First-principles data

VFe2Pd4Pt2 (C2/m)
functional: GGA-PBEsol
remark: doubtful
volume per atom: 14 Å^3/atom

SrCa2Pd2 (P4/mbm)
functional: r2SCAN+SOC
volume per atom: 27 Å^3/atom

zirconium molybdate (C2/m)
functional: r2SCAN+D3(BJ)
volume per atom: 15 Å^3/atom
experiment: ZrMo2O8 (C2/c): volume = 13.00 Å³/atom (diffraction)

Sc2RuCo (Fm-3m)
functional: GGA-PBEsol
volume per atom: 15 Å^3/atom

MnSeO4 (Cmcm)
functional: GGA-PBEsol
volume per atom: 13 Å^3/atom
experiment: MnSeO4 (Pnma): volume = 13.39 Å³/atom (diffraction)

Cs3BAs2 (C2/c)
functional: MS0
volume per atom: 41 Å^3/atom

Heusler YPd2Sn
functional: WC
volume per atom: 19 Å^3/atom
experiment: volume = 18.96 Å³/atom (diffraction)

MgHf3ZrN5 (Cm)
functional: MACE-MPA-0 (machine-learned potential)
volume per atom: 11 Å^3/atom

tantalum disulfide (Cmcm)
functional: r2SCAN+D3(BJ)
volume per atom: 19 Å^3/atom
experiment: TaS2 (Fmm2): volume = 35.06 Å³/atom (diffraction)

MgTaIr2 (P4/mmm)
functional: PET-OMAD-S (machine-learned potential)
volume per atom: 15 Å^3/atom

AgC4N3 (Ima2)
functional: rVV10
volume per atom: 15 Å^3/atom

MgZrPd2 (P4/mmm)
functional: PET-OMAD-S (machine-learned potential)
volume per atom: 17 Å^3/atom

ordered In0.2Ga0.2Al0.6Sb (Imm2)
functional: PET-OMat-S (machine-learned potential)
volume per atom: 31 Å^3/atom

La3In2 (Immm)
functional: r2SCAN meta-GGA
volume per atom: 32 Å^3/atom

Ti3Co4Ge4 (Immm)
functional: MACE-MPA-0 (machine-learned potential)
volume per atom: 14 Å^3/atom

NbMo5W (Pm)
functional: r2SCAN meta-GGA
volume per atom: 16 Å^3/atom